compound  symmetry  case  method  remark  result  measured
wurtzite zinc monosulfide  P6<sub>3</sub>mc  +1% biaxial strain parallel to (0001)  PET-OMat-S (machine-learned potential)  -  mean lattice thermal conductivity at 300 K 27.82 W/(m K); lattice thermal conductivity across the c axis at 300 K 27.32 W/(m K); lattice thermal conductivity along the c axis at 300 K 28.81 W/(m K); mean lattice thermal conductivity at 300 K with a single isotope of each element 29.82 W/(m K)  unstrained ZnS (F-43m): thermal conductivity = 27 W/(m K) (m-ZnS grade); unstrained ZnS (wurtzite, P63mc): thermal conductivity = 27 W/(m K) (in the basal plane); unstrained ZnS (zincblende, F-43m): thermal conductivity = 26.5 W/(m K) (273 K)
trigonal SiC (carborundum)  P3m1  pressurized to 2.5 GPa  HSE06 hybrid DFT  -  calculated smallest direct gap 3.926 eV  SiC (cubic, F-43m) at ambient pressure: smallest direct gap = 6.0 eV (300 K)
hexagonal NaMg<sub>5</sub> intermetallic  P-62m  -  PET-OMAD-S (machine-learned potential)  -  bulk modulus 29 GPa  -
rhombohedral cadmium platinum fluoride CdPtF<sub>6</sub>  R-3  -  PET-OMAD-S (machine-learned potential)  -  elastic constant C44 27.48 GPa; Poisson's ratio (Hill average) 0.279; longitudinal speed of sound in a polycrystal 2.751 km/s; transverse speed of sound in a polycrystal 1.524 km/s; elastic Debye temperature 209.9 K  -
Ag  Fm-3m  -1.5% biaxial strain in the (001) plane  DFT-LDA  -  volume 16 Å³ per atom  unstrained Ag (Fm-3m): volume = 17.06 Å³/atom (diffraction)
β-elemental tin  -  +0.8% biaxial strain parallel to (001)  WC  -  lowest optical phonon at the zone centre (negative if imaginary) 38.49 cm⁻¹  -
akimotoite (magnesium metasilicate)  R-3  pressurized to 12 GPa  DFT (PBEsol)  without LO-TO splitting  highest zone-center phonon frequency 829 cm⁻¹  MgSiO3 (R-3) at ambient pressure: highest zone-centre phonon = 802 cm⁻¹ (powder, 293 K, Raman spectroscopy)
antiperovskite Ni<sub>3</sub>CdN  -  +1% biaxial strain parallel to (001)  DFT (PBE)  -  volume 12 Å³ per atom  unstrained Ni3CdN (Pm-3m): volume = 11.40 Å³/atom (diffraction)
orthorhombic ordered PtTe<sub>0.5</sub>S<sub>0.5</sub>  Fmmm  -  DFT-LDA  doubtful: it relaxed to a cell whose proportions differ from the given one's by over 8%  calculated band gap 0.0 eV  -
trigonal AgAl intermetallic  P-3m1  -  rSCAN  -  density of states within about 0.2 eV of the Fermi level 0.269 states/eV per atom  -
cubic RuWMo<sub>2</sub> intermetallic  Fm-3m  -  r2SCAN meta-GGA  -  bulk modulus 291 GPa  -
InGaN2  R-3m  +1% uniaxial strain along [0001]  GFN1-xTB (tight binding)  -  energy relative to the unstrained cell 0.462 meV/atom; uniaxial stress, positive in tension 1.197 GPa  -
TiSiC2  R3m  -  DFT (PBEsol)  doubtful  mean electron effective mass 0.77 electron masses  -
zinc-blende gallium monophosphide  F-43m  -0.75% biaxial strain parallel to (001)  PBEsol0  -  calculated smallest direct gap 3.533 eV  unstrained GaP (F-43m): smallest direct gap = 2.74 eV
tetragonal ordered CuI<sub>0.5</sub>Br<sub>0.5</sub>  P-4m2  -  GFN1-xTB (tight binding)  -  volume 27 Å³ per atom  -
rhombohedral elemental antimony  -  +2% biaxial strain parallel to (10-10)  r2SCAN meta-GGA  -  volume 32 Å³ per atom  unstrained Sb (R-3m): volume = 30.14 Å³/atom (diffraction)